DFT results

| compound | symmetry | system | lab value | method | remark | result |
|---|---|---|---|---|---|---|
| O₆Ra₂SnZr | No. 225 | rubidium on the radium site, 1 in 8 | - | PBEsol | - | largest local magnetic moment (spin contribution) 0.044 μ_B |
| Sr₃V₂O₈ (strontium orthovanadate) | No. 166 | rhodium on the strontium site (10-fold site), 1 in 6 | - | r2SCAN | doubtful: differences from other cells or methods may come from unequal k-meshes, smearings or other settings | largest local magnetic moment (spin contribution) 2.207 μ_B |
| CrLa₂O₆Zn | No. 148 | - | - | mBEEF | - | largest local magnetic moment (spin contribution) 2.081 μ_B |
| NiTa₂O₆ (nickel tantalate) | No. 136 | - | ordered moment = 1.93 μB (for Ni, at 2 K, by neutron diffraction, on a powder) | r2SCAN+rVV10 | - | largest local magnetic moment (spin contribution) 1.686 μ_B |
| Ta2MoVS8 | Pmm2 | Cl substituting for S (next to 2 Ta and 1 V), 6.25% Cl | - | HSE12s | - | largest local magnetic moment (spin contribution) 1.640 μ_B |
| FeNb₂O₆ (ferrous niobate) | No. 12 | (001) facet, 11.9 Å film | - | r2SCAN+rVV10 | - | largest local magnetic moment (spin contribution) 3.438 μ_B |
| MgO₃V(110) surface | No. 63 | 18.6 Å film | - | N12-SX | - | largest local magnetic moment (spin contribution) 0.965 μ_B |
| NiO₄Ta | No. 109 | - | - | r2SCAN+rVV10 | - | largest local magnetic moment (spin contribution) 0.985 μ_B |
| BiIMnSe₂ | No. 12 | - | - | r2SCAN+rVV10 | not the ground state | largest local magnetic moment (spin contribution) 4.581 μ_B |
| Hf₂S₈SnV | No. 10 | - | - | r2SCAN+D3(BJ) | - | largest local magnetic moment (spin contribution) 1.091 μ_B |
| BrCl₅Cs₂Os | No. 107 | - | - | r2SCAN+D3(BJ)-ATM | - | largest local magnetic moment (spin contribution) 1.313 μ_B |
| NaNiO₂ (sodium nickel dioxide) | No. 14 | - | NaNiO2 (monoclinic Jahn-Teller distorted layered structure, C2/m): ordered moment = 1 μB (powder, for Ni, neutron diffraction) | r2SCAN+rVV10 | - | largest local magnetic moment (spin contribution) 0.863 μ_B |
| Fe₃Mn₃NiPt | No. 99 | - | - | r2SCAN | doubtful: the cell may not be fully relaxed | largest local magnetic moment (spin contribution) 3.768 μ_B |
| PtSe₃TeV | No. 6 | - | - | HSE03 | - | largest local magnetic moment (spin contribution) 1.377 μ_B |
| MnNNi₂Pt | No. 123 | chromium on the manganese site, 1 in 8 | - | HISS | - | largest local magnetic moment (spin contribution) 3.782 μ_B |
| O₆RuSr₂Zn | No. 12 | potassium on the strontium site, 1 in 8 | - | r2SCAN | - | largest local magnetic moment (spin contribution) 1.060 μ_B |
| pyrochlore erbium stannate | - | - | - | r2SCAN | - | largest local magnetic moment (spin contribution) 2.915 μ_B |
| F₆LiOs | No. 148 | - | - | PBEsol+SOC | - | largest local magnetic moment (spin contribution) 2.015 μ_B; largest single-atom μ_orb (magnitude) 0.155 μ_B |
| Ba₃IrO₆(010) surface | No. 12 | 6.0 Å film | - | HISS | not the ground state | largest local magnetic moment (spin contribution) 1.406 μ_B |
| MoZnInF6 | P312 | (11-20) surface, 8.2 Å film | - | HSE06 | - | largest local magnetic moment (spin contribution) 1.993 μ_B |
| CoLi₃₅O₃₆ | No. 166 | - | - | Hartree-Fock | - | largest local magnetic moment (spin contribution) 1.971 μ_B |
| fluorite neptunia(110) surface | - | 3.8 Å film | - | r2SCAN | - | largest local magnetic moment (spin contribution) 2.997 μ_B |
| Cl₂H₄MnOS | No. 5 | - | - | LDA | - | largest local magnetic moment (spin contribution) 4.779 μ_B |
| CrO₅P | No. 85 | free-standing 2D crystal, 2 layers | - | PBEsol+U+SOC | - | largest local magnetic moment (spin contribution) 1.186 μ_B; largest single-atom μ_orb (magnitude) 0.030 μ_B |
| MnO₆Sr₂W | No. 14 | - | ordered moment = 4.54 μB (for Mn, 2.4 K, neutron powder diffraction) | GAM | not the ground state | largest local magnetic moment (spin contribution) 4.500 μ_B |
| Cl₄MoOTl | No. 5 | free-standing 2D crystal, 1 layer | - | LDA | doubtful | largest local magnetic moment (spin contribution) 0.671 μ_B |
| ordered ZrSnS₁.₅Se₂.₅ | No. 156 | neutral antisite tin on the selenium sublattice (site 5 of 5), 36-atom cell | - | LDA | - | largest local magnetic moment (spin contribution) 0.000 μ_B |
| As₂CdCoMgO₈ | No. 1 | - | - | TASK | - | largest local magnetic moment (spin contribution) 2.728 μ_B |
| Cs₄Fe₄I₁₅Te | No. 1 | - | - | PBEsol+U | not the ground state | largest local magnetic moment (spin contribution) 3.930 μ_B |
| As₂CoO₆(101̄1) surface | No. 162 | 6.1 Å film | - | EV93 | not the ground state | largest local magnetic moment (spin contribution) 2.640 μ_B |
| LaTaO₄ (lanthanum orthotantalate) | No. 36 | iridium on the tantalum site, 1 in 4 | - | PBEsol | doubtful: two programs disagree under PBEsol | largest local magnetic moment (spin contribution) 0.830 μ_B |
| CsMo₂O₈V | - | (101̄0)-oriented film, about 15 Å thick, with W for the outermost Mo | - | PBEsol | - | largest local magnetic moment (spin contribution) 1.199 μ_B |